## InB3As4 (P-43m)
DFT (PBEsol) results
formation energy from the elements: 0.28 eV/atom

## PbZnS2 (R3m)
DFT (r2SCAN) results
remark: doubtful: it includes the strain energy of another functional's geometry
formation energy from the elements: -0.66 eV/atom

## In4Te3 (R-3m)
PET-OMat-S (machine-learned potential) results
formation energy from the elements: -0.29 eV/atom
experimental value: In4Te3 (Pnnm): formation enthalpy = -235.5 kJ/mol (powder, 298.15 K, bomb calorimetry of the reaction with Te to InTe)

## NaPSeTe (#156)
PET-OMAD-S+D3(BJ) (machine-learned potential) results
formation energy from the elements: 0.00 eV/atom

## intermetallic ThFe₄Al₈ (#139)
PET-OMat-S (machine-learned potential) results
formation energy from the elements: -0.41 eV/atom

## lanthanum scandium tantalum oxide (LaScTa₂O₈) (#8)
BLYP results
remark: doubtful: it includes the strain energy of another functional's geometry
formation energy from the elements: -3.37 eV/atom

## YAl3N4 (R-3m)
DFT (PBEsol) results
remark: doubtful: it includes the strain energy of another functional's geometry
formation energy from the elements: -1.49 eV/atom

## purple plague (Al2Au) (Fm-3m)
PET-OMat-S (machine-learned potential) results
formation energy from the elements: -0.44 eV/atom
experimental value: formation enthalpy = -30.2 kcal/mol (298 K)

## Hg3S2Se (P3m1)
SevenNet-l3i5 (machine-learned potential) results
formation energy from the elements: -0.16 eV/atom

## tin oxide (SnO₂) (#154)
PBE+D3(BJ) results
formation energy from the elements: -1.19 eV/atom
experimental value: SnO2 (tetragonal, P42/mnm): formation enthalpy = -580.7 kJ/mol, or -2.006 eV/atom (298 K)

## thulium cobalt phosphide (TmCoP₂) (#129)
DFT (PBE) results
formation energy from the elements: -1.01 eV/atom

## cubic BaTiO3 (Pm-3m), started as Pm-3m
DFT-LDA results
formation energy from the elements: -3.76 eV/atom
experimental value: BaTiO3 (P4mm): formation enthalpy = -1659.8 kJ/mol, or -3.4405 eV/atom (298 K)

## Ga₃AlP₂Sb₂ (#38)
PBEsol+D3 results
formation energy from the elements: -0.21 eV/atom

## hafnium zirconium tungsten nitride (Hf₂ZrWN₄) (#10)
optB86b-vdW results
remark: doubtful: it includes the strain energy of another functional's geometry
formation energy from the elements: -1.52 eV/atom

## ZrGeO₄ (#65)
DFT (PBEsol) results
formation energy from the elements: -2.48 eV/atom

## copper gallium aluminum oxide (Cu₂GaAlO₄) (#7)
DFT (r2SCAN) results
remark: doubtful: it includes the strain energy of another functional's geometry
formation energy from the elements: -1.75 eV/atom

## TiTaGe₂Si₂ (#22)
DFT (PBEsol) results
formation energy from the elements: -0.50 eV/atom

## AuO₄I (#121)
PBE+D3(BJ) results
remark: doubtful
formation energy from the elements: 0.08 eV/atom

## Ge4SSeTe2 (P2/m)
DFT (PBEsol) results
remark: doubtful: it includes the strain energy of another functional's geometry
formation energy from the elements: -0.15 eV/atom

## PbIrPAs (#156)
WC results
formation energy from the elements: 0.04 eV/atom

## cadmium manganese telluride (CdMnTe₂) (#47)
LAK results
remark: doubtful: it includes the strain energy of another functional's geometry
formation energy from the elements: -0.32 eV/atom

## gallium germanide (GaGe₃) (#225)
DFT-LDA results
formation energy from the elements: 0.25 eV/atom

## SnTiO4 (I41md)
MACE-MPA-0 (machine-learned potential) results
formation energy from the elements: -2.46 eV/atom

## HfTaGe₂Si₂ (#5)
rSCAN results
remark: doubtful: it includes the strain energy of another functional's geometry
formation energy from the elements: -0.36 eV/atom

## WSiC₂ (#8)
PET-OMAD-S (machine-learned potential) results
formation energy from the elements: 0.31 eV/atom

## A15 Mo₃Ge (#223)
DFT-LDA results
formation energy from the elements: -0.21 eV/atom
experimental value: formation enthalpy = -21 kJ/mol

## hafnium platinum silicide (HfPtSi₂) (#47)
DFT (PBEsol) results
formation energy from the elements: -0.64 eV/atom

## Ti₅C₂N₃ (#12)
DFT (PBE) results
remark: doubtful: it includes the strain energy of another functional's geometry
formation energy from the elements: -1.42 eV/atom

## Si₂CGe (#156)
revTPSS results
remark: doubtful: it includes the strain energy of another functional's geometry
formation energy from the elements: 0.32 eV/atom

## GeSi4C (Imm2)
r2SCAN+D3(BJ) results
remark: doubtful: it includes the strain energy of another functional's geometry
formation energy from the elements: 0.24 eV/atom

## tantalum tungsten carbide (Ta₃WC₄) (#47)
PET-OMAD-S (machine-learned potential) results
formation energy from the elements: -0.46 eV/atom

## silver gold oxide (AgAuO) (#67)
DFT (PBE) results
formation energy from the elements: -0.04 eV/atom